Calculated properties

| compound | space group | theory | result | experimental value |
|---|---|---|---|---|
| ScRbF$_4$ | P4/mmm | the Bethe-Salpeter equation (on r2SCAN's bands) | BSE-calculated electron–hole binding energy of the lowest-lying spin-singlet exciton 2.753 eV; energy of the first bright exciton relative to the lowest singlet exciton 0.000 meV; total oscillator strength of the first bright excitonic transition 0.19 per nm³; f$_{osc}$ (first bright exciton, optimal polarization) 0.3 per nm³; singlet–triplet energy gap ΔE$_{ST}$ 186.0 meV | - |
| HgCaO$_2$ | R-3m | r²SCAN | calculated density 6.56 g/cm3; decomposition energy (negative if stable) -110 meV atom⁻¹; cohesive energy 3.98 eV/atom | - |
| Zn$_4$La$_3$CaTe$_2$ | R-3m | r²SCAN | calculated density 5.88 g/cm3; decomposition energy (negative if stable) 26 meV atom⁻¹; cohesive energy 3.40 eV/atom; DOS at E$_F$ 0.37 per eV per atom | - |
| MoSc$_2$O$_6$ | C2 | r2SCAN+rVV10 | E$_{form}$ -3.02 eV/atom | - |
| Os$_2$TcZr$_3$ | Immm | r²SCAN | logarithmic average phonon frequency ω$_{log}$ in r2SCAN 18.6 meV; product λ⟨ω²⟩ of EPC constant and mean square phonon frequency 55 meV² | - |
| Rb4Br | P-3m1 | optB86b-vdW | V/N 67.3 Å^3/atom | - |
| Bi$_2$GeTe$_4$ | P-3m1 | r2SCAN+rVV10 | V/N 34.5 Å^3/atom | Bi2GeTe4 (R-3m): volume 29.61 Å³/atom (diffraction) |
| RbSbO$_2$ | C2/c | r²SCAN | V/N 21.2 Å^3/atom | - |